Calculated properties

[GGA-PBEsol] ordered Cd0.5Zn0.5S (P3m1, trigonal), I_S defect (next to 1 Cd and 3 Zn), with 25% iodine: lattice parameter a = 4.046 Å, unit-cell parameter c = 7.142 Å, doped-site bond distance d_avg, averaged over the 4 nearest neighbours = 2.891 Å, change in average atomic volume = 15.47 %
[GGA-PBE] In2Te2S (Cm, monoclinic), Sn_In defect (next to 1 S and 3 Te), substituted fraction x = 1/12: lattice parameter a = 14.28 Å, b lattice parameter = 4.268 Å, unit-cell parameter c = 6.234 Å, doped-site bond distance d_avg, averaged over the 4 nearest neighbours = 2.849 Å, change in average atomic volume = 0.191 %
[GGA-PBEsol] Cr2VO4 (Fd-3m): lattice parameter a = 8.351 Å
[LDA] ordered Zr0.5Ti0.5N (R-3m, rhombohedral): lattice parameter a = 3.085 Å, unit-cell parameter c = 15.06 Å, crystal density = 6.705 g/cm³, mean nearest-neighbour distance = 2.154 Å, minimum nearest-neighbour distance = 2.129 Å
[GGA-PBEsol] TiCr3Al2C2 (P3m1, trigonal), Nb_Cr defect (site 3 of 3), with 16.7% niobium: lattice parameter a = 2.906 Å, unit-cell parameter c = 12.99 Å, doped-site bond distance d_avg, averaged over the 3 nearest neighbours = 2.154 Å, change in average atomic volume = 4.206 %
[GGA-PBEsol] In3Ga2AlP6 (P3m1, trigonal), Ge_P defect (site 3 of 6), with 5.56% germanium: lattice parameter a = 3.998 Å, unit-cell parameter c = 19.81 Å, doped-site bond distance d_avg, averaged over the 4 nearest neighbours = 2.556 Å, change in average atomic volume = 0.488 %
[GGA-PBEsol] CuFeTi2O6 (R3): lattice parameter a = 5.040 Å, unit-cell parameter c = 13.82 Å
[LDA] Nb2GaC (P6_3/mmc, hexagonal): lattice parameter a = 3.094 Å, unit-cell parameter c = 13.33 Å, crystal density = 8.041 g/cm³, mean nearest-neighbour distance = 2.309 Å, minimum nearest-neighbour distance = 2.152 Å; vs expt.: a = 3.13, c = 13.56 Å, density = 7.73 g/cm³
[GGA-PBEsol] SrCd2As2 (P-3m1, trigonal): lattice parameter a = 4.433 Å, unit-cell parameter c = 7.341 Å, crystal density = 6.144 g/cm³, mean nearest-neighbour distance = 2.792 Å, minimum nearest-neighbour distance = 2.703 Å; vs expt.: a = 4.46, c = 7.42 Å
[r²SCAN] ZrWMo2Si4 (Pmm2): lattice parameter a = 3.180 Å, b lattice parameter = 7.457 Å, unit-cell parameter c = 5.287 Å
[PBE+D3(BJ)] alpha-SnO, N_O defect, substituted fraction x = 1/16: lattice parameter a = 3.820 Å, unit-cell parameter c = 4.735 Å, doped-site bond distance d_avg, averaged over the 4 nearest neighbours = 2.176 Å, change in average atomic volume = -1.036 %
[GGA-PBEsol] MoS2, sheet: lattice parameter a = 3.141 Å, mean nearest-neighbour distance = 2.391 Å, thickness d from the bottommost to the topmost atom = 3.117 Å, Mo–neighbour distance averaged over the 6 closest atoms = 2.391 Å
[GGA-PBEsol] Ta2N (P-3m1, trigonal), Se_N defect, substituted fraction x = 1/9: lattice parameter a = 3.125 Å, unit-cell parameter c = 4.887 Å, doped-site bond distance d_avg, averaged over the 6 nearest neighbours = 2.403 Å, change in average atomic volume = 4.595 %
[GGA-PBE] Be5Zr (P6/mmm, hexagonal): lattice parameter a = 4.563 Å, unit-cell parameter c = 3.456 Å, crystal density = 3.632 g/cm³, mean nearest-neighbour distance = 2.250 Å, Zr–neighbour distance averaged over the 18 closest atoms = 2.786 Å; vs expt.: a = 4.564, c = 3.485 Å (CaCu5 type), density = 3.598 g/cm³ (X-ray density)
[GGA-PBEsol] Pt2Al3 (P-3m1): lattice parameter a = 4.207 Å, unit-cell parameter c = 5.178 Å, crystal density = 9.856 g/cm³, mean nearest-neighbour distance = 2.512 Å, minimum nearest-neighbour distance = 2.497 Å; vs expt.: a = 4.208, c = 5.172 Å (Ni2Al3 type); Pt2Al3 (phase not stated): density = 9.862 g/cm³ (phase stable below 1794 K, X-ray)
[GGA-PBEsol] BeGeAs2 (R3m), Ga substituting for Ge, 1 in 7: lattice parameter a = 3.813 Å, unit-cell parameter c = 18.70 Å, doped-site bond distance d_avg, averaged over the 4 nearest neighbours = 2.444 Å, change in average atomic volume = -0.132 %